{"formula": "Cd₂SiO₄", "sg": "C2/m", "xc": "PBEsol", "remark": "doubtful", "ε_∞ (isotropic average)": 5.303, "long-wavelength index of refraction (isotropic average)": 2.303}
{"formula": "Hf₃CO₂", "sg": "Immm", "xc": "r2SCAN", "lowest q = 0 optical phonon frequency ν_opt (minus sign if imaginary) [cm⁻¹]": 85.37}
{"formula": "CdHg₄Se₂Te₃", "sg": "R3m", "xc": "PBEsol", "remark": "without LO-TO splitting", "ω_max(Γ) [cm⁻¹]": 167}
{"formula": "SrCa₂As₂P", "sg": "Amm2", "xc": "r2SCAN", "ΔH_f [eV/atom]": -1.28}
{"formula": "silver zinc gallium selenide (AgZn₂GaSe₄)", "sg": "I4̄2m", "case": "uniaxial strain ∥ [110]: +2.4%", "xc": "HSE06", "lowest q = 0 optical phonon frequency ν_opt (minus sign if imaginary) [cm⁻¹]": 48.56}
{"formula": "intermetallic Cd₂Zn₃Al", "sg": "R3̄m", "xc": "PBEsol", "atomic volume [Å3/atom]": 17.3}
{"formula": "SnSSe", "sg": "I4₁md", "case": "uniaxial strain ∥ [110]: +1.5%, transverse dimensions constant", "xc": "PBEsol", "strain energy [meV/atom]": 1.021, "uniaxial stress (+ tensile, − compressive) [GPa]": 0.875}
{"formula": "rubidium yttrium hydride (Rb₂YH₅)", "sg": "I4mm", "xc": "HSE06", "conduction-band effective mass [m_e]": 1.68}
{"formula": "MoRuIrO6", "sg": "P3m1", "case": "+1% biaxial strain in the (0001) plane", "xc": "HSE12s", "density of electronic states g(E) within roughly 0.2 eV on either side of the Fermi level [states/eV per atom]": 0.166, "electron spin polarization in an energy window around E_F [%]": 30.68, "largest single-site spin moment (m_max) [μB]": 1.402, "strain energy [meV/atom]": 3.870, "average in-plane stress (tensile positive) [GPa]": 6.511}
{"formula": "ScS", "sg": "P63/mmc", "xc": "PET-MAD-S 1.6 (machine-learned potential)", "atomic volume [Å3/atom]": 18.1, "experiment": "ScS (Fm-3m): volume 17.23 Å³/atom (diffraction)"}
{"formula": "ZnSiSO₂", "sg": "Pmc2₁", "case": "at p = 4 GPa", "xc": "r2SCAN+rVV10", "remark": "without LO-TO splitting", "ω_max(Γ) [cm⁻¹]": 846}
{"formula": "strontium ruthenium phosphide (SrRuP)", "sg": "P4/nmm", "xc": "PBEsol+DMFT", "largest local d moment surviving at long times in the paramagnet [μB]": 0.071, "largest instantaneous d-shell magnetic moment [μB]": 1.421, "ratio of the quasiparticle effective mass to the band mass": 1.057}
{"formula": "Al₂Ga₂P₂AsSb", "sg": "Pmm2", "xc": "PET-OMAD-S (machine-learned potential)", "atomic volume [Å3/atom]": 22.8}
{"formula": "intermetallic MgYZn₂In", "sg": "I4̄m2", "xc": "LDA", "calculated band gap E_g [eV]": 0.00}
{"formula": "intermetallic TaTiMo₃", "sg": "I4mm", "xc": "MS1", "atomic volume [Å3/atom]": 16.0}
{"formula": "ordered PbS₀.₂₅Se₀.₇₅", "sg": "R3̄m", "xc": "PBEsol", "lowest q = 0 optical phonon frequency ν_opt (minus sign if imaginary) [cm⁻¹]": 38.62}
{"formula": "BaPdBiO6", "sg": "P312", "xc": "SevenNet-0 (machine-learned potential)", "compression modulus [GPa]": 78}
{"formula": "magnesium cadmium zinc sulfide (Mg₂CdZn₂S₅)", "sg": "R3m", "xc": "HSE06", "lowest q = 0 optical phonon frequency ν_opt (minus sign if imaginary) [cm⁻¹]": 35.55}
{"formula": "intermetallic Rh₂CoNi", "sg": "C2/m", "xc": "SevenNet-l3i5 (machine-learned potential)", "remark": "without LO-TO splitting", "ω_max(Γ) [cm⁻¹]": 292}
{"formula": "As₂OS₂", "sg": "Cmc2₁", "xc": "r2SCAN+D3(BJ)", "atomic volume [Å3/atom]": 20.2}
{"formula": "ordered W₀.₈Mo₀.₂C", "sg": "Amm2", "xc": "HSE06", "density of electronic states g(E) within roughly 0.2 eV on either side of the Fermi level [states/eV per atom]": 0.106}
{"formula": "Sr₄SiGeO₈", "sg": "F222", "xc": "HSE06", "remark": "doubtful", "hole effective mass (harmonic mean over directions) [m_e]": 2.326}
{"formula": "GaIn₄As₄N", "sg": "Imm2", "xc": "r2SCAN+SOC", "remark": "doubtful: it includes the strain energy of another functional's geometry", "ΔH_f [eV/atom]": -0.21}
{"formula": "Li₂Ga₂SeTe₃", "sg": "C2", "xc": "HSE06", "calculated band gap E_g [eV]": 2.63}